CoScTe (F-43m), compare: mixture
functional: RPBE
RPBE equilibrium volume: 19.01 A^3/atom
energy of formation E_f at the RPBE level: -0.711 eV per atom

SiO2 (R-3c), compare: structure
functional: RPBE
RPBE equilibrium volume: 12.31 A^3/atom
energy of formation E_f at the RPBE level: -2.554 eV per atom
experiment: SiO2 (P3221): volume = 12.58 Å³/atom (298 K, diffraction); SiO2 (trigonal, P3121): formation enthalpy = -3.1468 eV/atom (298 K)

Ni3InGa2 (P6/mmm), compare: mixture
functional: RPBE
RPBE equilibrium volume: 15.81 A^3/atom
energy of formation E_f at the RPBE level: -0.317 eV per atom

rock-salt HfN (Fm-3m), compare: structure
functional: RPBE
RPBE equilibrium volume: 11.96 A^3/atom
energy of formation E_f at the RPBE level: -1.464 eV per atom
experiment: volume = 11.53 Å³/atom (diffraction), formation enthalpy = -88.24 kcal/mol (cubic)

Mg5Al6O14 (C2/m), compare: mixture
functional: RPBE
RPBE equilibrium volume: 10.00 A^3/atom
energy of formation E_f at the RPBE level: -2.679 eV per atom

Sr7LaPt2 (C2), compare: mixture
functional: RPBE
RPBE equilibrium volume: 47.09 A^3/atom
energy of formation E_f at the RPBE level: -0.448 eV per atom

NaLi2Sn (Fm-3m), compare: mixture
functional: RPBE
RPBE equilibrium volume: 21.73 A^3/atom
energy of formation E_f at the RPBE level: -0.270 eV per atom

Hf4CN3 (R-3m), compare: mixture
functional: RPBE
RPBE equilibrium volume: 12.20 A^3/atom
energy of formation E_f at the RPBE level: -1.354 eV per atom

Dy2Ni3B6 (Cmmm), compare: mixture
functional: RPBE
remark: 4f levels left out
RPBE equilibrium volume: 10.80 A^3/atom
energy of formation E_f at the RPBE level: -0.550 eV per atom

CaY3O2N2 (P4/mmm), compare: mixture
functional: RPBE
RPBE equilibrium volume: 14.69 A^3/atom
energy of formation E_f at the RPBE level: -2.123 eV per atom

SrCu9Zn4 (I4/mcm), compare: mixture
functional: RPBE
RPBE equilibrium volume: 15.45 A^3/atom
energy of formation E_f at the RPBE level: -0.114 eV per atom

Ga3O4 (C2/m), compare: mixture
functional: RPBE
RPBE equilibrium volume: 13.88 A^3/atom
energy of formation E_f at the RPBE level: -1.605 eV per atom

Sc2Mg6N (P-3m1), compare: mixture
functional: RPBE
RPBE equilibrium volume: 21.31 A^3/atom
energy of formation E_f at the RPBE level: -0.394 eV per atom

LiGa2 (P63/mmc), compare: mixture
functional: RPBE
RPBE equilibrium volume: 18.30 A^3/atom
energy of formation E_f at the RPBE level: -0.233 eV per atom

Sr3Nb3Mo4S14F3 (P1), compare: mixture
functional: RPBE
RPBE equilibrium volume: 21.18 A^3/atom
energy of formation E_f at the RPBE level: -1.515 eV per atom

Ca3NdO4 (Pm-3m), compare: mixture
functional: RPBE
remark: 4f levels left out
RPBE equilibrium volume: 15.18 A^3/atom
energy of formation E_f at the RPBE level: -2.636 eV per atom